Simulation summary

DFT-PBEsol predicts that rhombohedral GST-124 (GeSb2Te4) (R-3m, no. 166) (-2.4% biaxial strain in the (0001) plane) has an energy difference ΔE with respect to the unstrained lattice of 5.683 meV atom⁻¹ and a mean biaxial stress (tension positive) of -1.000 GPa. DFT-r2SCAN predicts that alpha-elemental tin (Fd-3m, no. 227) (+1.6% uniaxial strain along [001]) has an average volume per atom of 35.6 Å³/atom. Measurements on unstrained Sn (Fd-3m) find a volume of 34.19 Å³/atom (diffraction). DFT-HSE06 gives LiAuO (I4/mmm) a theoretical VBM–CBM gap of 1.90 eV. TPSS gives cubic yttrium orthoborate (YBO3) (Pm-3m, no. 221) an average volume per atom of 8.3 Å³/atom. Measurements on YBO3 (Cmcm) find a volume of 10.89 Å³/atom (diffraction). DFT-HSE06 gives orthorhombic ordered InP0.5As0.5 (Pmn2_1, no. 31) a theoretical smallest valence-to-conduction band gap at the same k-point of 0.907 eV. DFT-r2SCAN gives half-Heusler TiPtSn (remark: without LO-TO splitting) a maximum zone-center phonon frequency (no LO-TO splitting) of 217 cm^-1. PBE+D3(BJ) gives In9Al2GaTe3Se9 (P31m) (+1% biaxial strain in the (0001) plane) a theoretical VBM–CBM gap of 0.35 eV. PBE+D3(BJ) predicts that SnSb7 (R3m) has a density of states N(E) averaged over approximately E_F ± 0.2 eV of 0.331 states/eV per atom. DFT-HSE06 predicts that tetragonal zirconium(IV) silicate (ZrSiO4) (P-4m2, no. 115) has a theoretical smallest valence-to-conduction band gap at the same k-point of 3.947 eV. DFT-PBE gives tetragonal CaSnZr2O6 (P4/mmm, no. 123) a theoretical smallest valence-to-conduction band gap at the same k-point of 2.723 eV. r²SCAN+D4 predicts that monoclinic In2GaPAs2 (Cm, no. 8) has a hole conductivity effective mass (directional harmonic mean) of 0.106 m0. DFT-PBE gives monoclinic ScInO3 (Cm, no. 8) an effective mass of electrons of 0.32 m0. DFT-PBEsol predicts that InAlN2 (P3m1) (on the lattice of ScAlN2) has an effective mass of electrons of 0.18 m0. PET-MAD-S 1.6 (machine-learned potential) gives cubic perovskite barium zirconium oxide (at 5 GPa) an incompressibility of 174 GPa. DFT-PBE predicts that α-MnTe (P63/mmc) (-4.5% uniaxial strain along [0001], other dimensions held) has a magnetic moment per atom of 0.00 μB/atom. MACE-MPA-0 (machine-learned potential) predicts that trigonal Al3NAs2 (P3m1, no. 156) has an average volume per atom of 18.5 Å³/atom.